Simulation summary

Task: estimate the r²SCAN+rVV10 result for scandium tribromide (ScBr3) in No. 193.
Answer: magnetic moment 0.0 μB per atom

Q: What does r2SCAN give for the (0001) surface of Mn2NiO6Pb in No. 148?
A: The E_vac − E_VBM is 4.4 eV.

Task: estimate the r2SCAN result for the (001) surface of AlGaRb2Sn4 in No. 122.
Answer: E_surf 0.3 J/m²

Task: estimate the ensemble Monte Carlo (on r²SCAN's valleys corrected by HSE06, with an input set by hand) result for GeS2 in Cmc21 (bands: hse06, direction: fastest, kelvin: 300, field: 100, length: 50, deformation: 1.41) (remark: with an input chosen by hand, with couplings borrowed from higher states).
Answer: μ_e along the field (Monte Carlo) 210 cm²/Vs

Task: estimate the r²SCAN+rVV10 result for BaCu4Pr3 in No. 156 (remark: 4f moments left out; the magnetic order is undecided).
Answer: maximum on-site magnetic moment 0.13 μB, net magnetization 0.02 T and magnitude of the spin polarization at the Fermi level 5 %

Task: estimate the r2SCAN result for CdLa6Y in No. 155.
Answer: phonon-limited resistivity at room temperature along the most conductive direction (r2SCAN) 287.51 μΩ-cm, ρ_max/ρ_min over crystal directions in r2SCAN 1.04, electrical resistivity due to phonon scattering at 77 K, calculated with Ziman's formula and the r2SCAN functional 69.16 μΩ-cm, r2SCAN phonon-limited TCR at room temperature 0.338 % per K, Drude mean free time of electrons at room temperature from the r2SCAN functional 2.8 fs and unscreened plasma frequency ω_p from the r²SCAN functional 2.46 eV

Q: What does HSE06 give for ZnBe2Te3 in Cmc21?
A: The calculated minimum vertical gap between the valence and conduction bands is 3.01 eV.

Task: estimate the HSE06 result for AlCsGaO6Ta in No. 88.
Answer: enthalpy of formation -2.6 eV/atom

Q: What does strained cells' levels (r²SCAN, without spin-orbit coupling) give for Cu2HgSiTe4 in No. 31 (temperature: 600, bands: hse06, carriers: holes, doping: 19)?
A: The hole deformation potential is 2.5 eV.

Task: estimate the r2SCAN result for C6GeLa2Zn in No. 187.
Answer: calculated energy band gap 0.0 eV

Task: estimate the r2SCAN result for the (0001) surface of Al6Cu3Y2Zn8 in No. 166.
Answer: E_surf 1.2 J/m²

Q: What does r²SCAN+U give for calcium sodium phosphate (NaCaPO4) in No. 63?
A: The magnetic moment is 0.0 μB per atom.

Task: estimate the Boltzmann equation in r²SCAN, with S's mass set to 79 result for Gd3PS3 in No. 221 (temperature: 300, mass of: S, mass: 79.0) (remark: without scattering by spins).
Answer: r2SCAN Boltzmann-transport lattice thermal conductivity κ_lat at room temperature, averaged over x, y and z, with the mass of one element artificially changed 5.71 W m-1 K-1, r2SCAN Boltzmann-transport lattice thermal conductivity κ_l along the best-conducting direction at room temperature after mass substitution on one element 5.71 W m-1 K-1, lowest directional κ_L at room temperature (r2SCAN, phonon BTE, mass of one element altered) 5.71 W m-1 K-1, κ_lat anisotropy ratio (max/min) at room temperature from the r2SCAN phonon BTE with mass substitution on a single element 1.00, κ_lat (avg., isotopically pure, 300 K, r2SCAN-BTE, mass of one element modified) 5.76 W m-1 K-1 and a-axis lattice thermal conductivity κ_lat at room temperature with mass substitution on one element (r2SCAN, phonon BTE) 5.71 W m-1 K-1

Task: estimate the r²SCAN+rVV10 result for the (101) surface of NTa3 in No. 71.
Answer: E_surf 2.9 J/m²

Task: estimate the r²SCAN+U result for CoGeNi4O8 in No. 216.
Answer: maximum on-site magnetic moment 2.91 μB, net magnetization 0.25 T and lowest energy among non-FM spin configurations, referenced to FM -157 meV per magnetic atom

Task: estimate the r²SCAN, with independent particles result for NiWN2 in P63/mmc.
Answer: film k at 193 nm 2.09, film refractive index at 193 nm 2.48 and film thickness required to reach an optical density of 3 at 193 nm 49 nm

Q: What does at 0 K, r²SCAN give for KNa3O28Si8Ta4 in No. 1?
A: The largest linear electro-optic coefficient at constant strain is 39.83 pm/V, the n³r^S in the optimum orientation is 229.2 pm/V and the maximum clamped n³r/ε (ε along the applied field) is 10.93 pm/V.

Q: What does vdW-DF-cx give for In4Te3 in R-3m?
A: The atomic volume is 30 A^3/atom.
When In4Te3 (Pnnm) is measured, the volume is 31.62 Å³/atom (diffraction).

Task: estimate the r²SCAN with the coupling to phonons result for C2SiV5 in No. 140.
Answer: linear specific heat coefficient γ_el (r2SCAN, incl. any SOC correction) 9.59 mJ/(mol K²)

Q: What does r2SCAN give for Be4Ge3Hf3LuSi in No. 187?
A: The phonon-limited resistivity at room temperature along the most conductive direction (r2SCAN) is 14.88 μΩ-cm, the ρ_max/ρ_min over crystal directions in r2SCAN is 1.26, the electrical resistivity due to phonon scattering at 77 K, calculated with Ziman's formula and the r2SCAN functional is 2.12 μΩ-cm, the r2SCAN phonon-limited TCR at room temperature is 0.394 % per K, the Drude scattering time τ at room temperature is 20.1 fs and the unscreened plasma frequency ω_p from the r²SCAN functional is 3.90 eV.

Q: What does HSE06 give for BiO19Ta7 in No. 188?
A: The ε_inf is 5.02, the lowest optical phonon frequency at Γ is 41 cm⁻¹ and the ω_max(Γ) with LO–TO splitting is 1010 cm⁻¹.

Task: estimate the r2SCAN result for Mg3B4O in R-3m (spin-orbit: if heavy).
Answer: phonon-limited resistivity at room temperature along the most conductive direction (r2SCAN, with any spin-orbit correction) 12.80 μΩ-cm, resistivity along the most resistive direction divided by that along the least resistive (r²SCAN, any spin-orbit correction included) 6.36, ρ_ph(77 K) from Ziman's formula (r2SCAN, with any SOC correction) 0.30 μΩ-cm, temperature coefficient of the phonon-limited resistivity at room temperature 0.622 % per K, τ_Drude (300 K, r2SCAN, SOC-corrected where applicable) 12.3 fs and bare plasma frequency from the r2SCAN functional, after any correction for spin-orbit effects 4.72 eV

Q: What does r²SCAN+U give for strontium nickel tungstate (Sr2NiWO6) in No. 87?
A: The magnetic moment is 0.0 μB per atom.

Q: What does PBEsol, with HSE06's band energies give for BCuTe2 in No. 122 (carriers: holes)?
A: The ρ_acoustic/ρ_total for holes, to the nearest 5% is 25 % and the m*_DOS,h (HSE06 bands) is 0.33 m_0.

Task: estimate the r²SCAN+D4 result for Ga2PtTe7V2 in No. 156.
Answer: mass per unit volume 6.81 g/cm3, energy relative to the most stable decomposition products 60 meV atom⁻¹ and DOS(E_F) 0.34 per eV per atom

Task: estimate the r2SCAN result for gamma-BiBO.
Answer: magnetic moment 0.0 μB per atom

Q: What does isotropic Eliashberg theory in r²SCAN give for Ba6O5 in No. 123 (spin-orbit: if heavy)?
A: The isotropic Eliashberg T_c is 0.3 K.

Q: What does phonons alone in r²SCAN, at 300 K give for Ag2Na4O in No. 139 (spin-orbit: if heavy)?
A: The intrinsic (phonon-limited) resistivity ρ_e-ph at room temperature (r²SCAN plus SOC correction, if any) is 12.03 μΩ-cm and the conduction-electron mean free path at room temperature calculated with r2SCAN plus any correction for spin-orbit interaction is 26.8 nm.

Q: What does r²SCAN+rVV10 give for MoS2Te2W in No. 31?
A: The enthalpy of formation is -0.6 eV/atom.

Task: estimate the HSE06 result for LaN in R3m.
Answer: calculated minimum vertical gap between the valence and conduction bands 1.69 eV

Task: estimate the r2SCAN result for AsCaLi2 in No. 160.
Answer: atomic volume 21 A^3/atom

Q: What does r²SCAN+rVV10 give for InKPt2 in No. 122?
A: The mass per unit volume is 10.28 g/cm3, the energy relative to the most stable decomposition products is 543 meV atom⁻¹, the cohesive energy is 3.82 eV/atom and the DOS(E_F) is 0.31 per eV per atom.